Calculated properties

[GGA-PBE] ZnSiCS [R3m], As substituting for C, 1 in 7: substitution energy = -1.4 eV
[r²SCAN] intermetallic PtNiCu6 [P4/mmm, tetragonal] (remark: doubtful): electronic density of states near the Fermi level (within about 0.4 eV) = 0.476 states/eV per atom
[GGA-PBE] KMo3Te3 [P63/m], (0001) surface, 9.1 Å film: electron affinity = 4.0 eV
[r2SCAN+D3(BJ)] H4CdZnO4 [P2/m, monoclinic], 2D sheet, 1 layer: energy of cleavage = 0.6 J/m2
[optB88-vdW] orthorhombic palladium diselenide, neutral palladium vacancy, 24-atom cell: electronic density of states near the Fermi level (within about 0.4 eV) = 0.590 states/eV per atom
[GGA-PBE] zinc-blende indium(III) antimonide(110) surface [F-43m, cubic], 7.0 Å film: surface energy γ = 0.4 J/m2
[DFT-LDA] niccolite (nickel arsenide), (11-20) slab, 9.1 Å film: work function φ = 5.1 eV
[PET-OMat-S (machine-learned potential)] strontium zirconium titanium oxide Sr2ZrTiO6 [I4/m, tetragonal]: average volume per atom = 13 Å³ per atom
[GGA-PBE] ordered Ge0.5Si0.5O2(110) surface [C2221, orthorhombic], 15.2 Å film: electron affinity = 4.3 eV
[DFT-LDA] barium strontium silicide Ba2SrSi6 [C2/m, monoclinic], (010) slab, 6.0 Å film: electronic density of states near the Fermi level (within about 0.2 eV) = 0.554 states/eV per atom
[GGA-PBEsol] ordered Mg0.5Zn0.5O(010) surface [Pmc21, orthorhombic], 5.6 Å film: mean nearest-neighbour distance = 1.892 Å, separation of the film's two opposite outermost atomic planes = 3.761 Å, smallest interatomic separation = 1.886 Å
[PW91] RuO2 [Pa-3], Cl substituting for O, 1 in 16 (remark: doubtful: it includes the strain energy of another functional's geometry): substitution energy = 2.9 eV
[GGA-PBE] intermetallic CaZn5 [P6/mmm, hexagonal], aluminum substituting for zinc (6-fold site), 10% Al (remark: doubtful): electronic density of states near the Fermi level (within about 0.4 eV) = 0.345 states/eV per atom
[RPBE] intermetallic NbMo(110) surface [Pm-3m, cubic], 13.7 Å film: calculated bandgap energy = 0.0 eV
[WC] Tl3AsSe3 [R3m], (11-20) surface, 14.7 Å film (remark: doubtful: it includes the strain energy of another functional's geometry): surface energy γ = 0.3 J/m2
[vdW-DF-cx] InGaZnO4 [R3m]: calculated lowest direct bandgap = 1.185 eV; vs experiment: InGaZnO4 (R-3m): band gap 3.27 eV (powder, optical gap)